Task: estimate the PET-MAD-S 1.6+D3(BJ) (machine-learned potential) result for C22H14N2 (P21/c).
Answer: volume 9.1 Å³/atom
In experiments on it, the volume is 9.59 Å³/atom (293 K, diffraction).

Task: estimate the r2SCAN meta-GGA result for Pb3Sn3Se4Te2 (C2/m).
Answer: volume 30.2 Å³/atom

Task: estimate the rVV10 result for C4O6 (P21/c).
Answer: volume 11.1 Å³/atom

Task: estimate the DFT (PBEsol) result for Ru2IrCo3Ni2 (Pmmm) (under biaxial strain of +0.75% in the (001) plane).
Answer: volume 11.7 Å³/atom

Task: estimate the DFT (PBEsol) result for Ca4SbAsBr2 (I-4m2).
Answer: volume 28.7 Å³/atom

Task: estimate the PET-OMat-S (machine-learned potential) result for PbMgSn3Se2Te3 (Amm2) (under biaxial strain of -1% in the (001) plane).
Answer: volume 30.1 Å³/atom

Task: estimate the HSE06 hybrid DFT result for PdIn (P6/mmm).
Answer: volume 20.4 Å³/atom

Q: What does DFT (PBEsol) give for Ni2In-type BaF2 (at 12 GPa)?
A: The volume is 14.3 Å³/atom.
Measurements on BaF2 (Fm-3m) at ambient pressure find a volume of 19.86 Å³/atom (diffraction).

Task: estimate the PET-OMat-S (machine-learned potential) result for Hf6Ga2C (P4/mmm).
Answer: volume 18.7 Å³/atom

Task: estimate the DFT (PBEsol) result for L10 CoPt.
Answer: volume 12.9 Å³/atom
As measured, CoPt (P4/mmm) has a volume of 13.34 Å³/atom (diffraction).

Q: What does SevenNet-0 (machine-learned potential) give for SnCd2S2Se (I4mm) (under biaxial strain of +0.75% in the (110) plane) (remark: doubtful: it relaxed to a cell whose proportions differ from the given one's by over 8%)?
A: The volume is 24.4 Å³/atom.

Q: What does HSE06 hybrid DFT give for InBi (P-6m2) (uniaxial strain ∥ [0001]: +2%) (remark: doubtful: it relaxed to a cell whose proportions differ from the given one's by over 8%)?
A: The volume is 29.6 Å³/atom.
Experimentally, unstrained InBi (P4/nmm) has a volume of 29.88 Å³/atom (diffraction).

Task: estimate the r2SCAN meta-GGA result for ordered PtSi0.25Ge0.75 (Pm) (under biaxial strain of -2% in the (100) plane).
Answer: volume 15.8 Å³/atom

Q: What does MACE-MPA-0 (machine-learned potential) give for VNiSi3 (P2/m)?
A: The volume is 14.0 Å³/atom.

Q: What does DFT (PBEsol) give for NbVReMoB4 (Amm2) (under biaxial strain of -0.5% in the (100) plane)?
A: The volume is 9.9 Å³/atom.

Q: What does PET-OMAD-S (machine-learned potential) give for CdZn5S5Se (P3m1)?
A: The volume is 20.6 Å³/atom.

Task: estimate the r²SCAN+D4 result for C6Cl2N2S4 (P21/c) (at 2 GPa).
Answer: volume 15.1 Å³/atom
Experiment gives C6Cl2N2S4 (P21/c) at ambient pressure a volume of 16.90 Å³/atom (293 K, diffraction).

Q: What does r²SCAN+rVV10 give for TaNbHf2Se6Te2 (P3m1)?
A: The volume is 24.9 Å³/atom.

Q: What does rev-vdW-DF2 give for Sb4Se4TeS (C2/m)?
A: The volume is 27.5 Å³/atom.

Task: estimate the r²SCAN+rVV10 result for Ni6Pd2Sn3Sb (Pmm2) (+0.5% uniaxial strain along [001]).
Answer: volume 15.9 Å³/atom

Q: What does DFT (PBEsol) give for Si2GeC3 (Cm)?
A: The volume is 10.9 Å³/atom.

Task: estimate the PET-OMat-S (machine-learned potential) result for Mg4ZrTaFe2Rh8 (I4/mmm).
Answer: volume 15.1 Å³/atom

Q: What does HSE06+D3 give for W2MoSe4Te2 (P3m1) (under biaxial strain of -0.75% in the (0001) plane)?
A: The volume is 22.1 Å³/atom.

Q: What does PET-OMat-S (machine-learned potential) give for YMnIn (C2/m)?
A: The volume is 21.5 Å³/atom.

Q: What does r2SCAN meta-GGA give for CdBr3 (C2) (remark: doubtful: it relaxed to a cell whose proportions differ from the given one's by over 8%)?
A: The volume is 35.1 Å³/atom.

Task: estimate the r2SCAN meta-GGA result for Zr4Fe7Ge6 (Im-3m) (under biaxial strain of +4.5% in the (001) plane).
Answer: volume 15.9 Å³/atom

Q: What does DFT-LDA give for K4CdAs2 (R-3m)?
A: The volume is 35.3 Å³/atom.
When it is measured, the volume is 38.42 Å³/atom (diffraction).

Task: estimate the MACE-MPA-0 (machine-learned potential) result for Co2PtIr2Al3 (Pmm2).
Answer: volume 13.4 Å³/atom

Q: What does DFT (PBEsol) give for Zr5N4 (R-3m)?
A: The volume is 13.1 Å³/atom.

Task: estimate the r2SCAN meta-GGA result for TaWNiAl5 (Pmm2).
Answer: volume 14.7 Å³/atom

Task: estimate the r²SCAN+D3(BJ)-ATM result for C18H10O4 (P-1).
Answer: volume 9.9 Å³/atom
When it is measured, the volume is 10.14 Å³/atom (173 K, diffraction).

Task: estimate the DFT (PBEsol) result for Y4SnAsS2 (P2/m).
Answer: volume 23.3 Å³/atom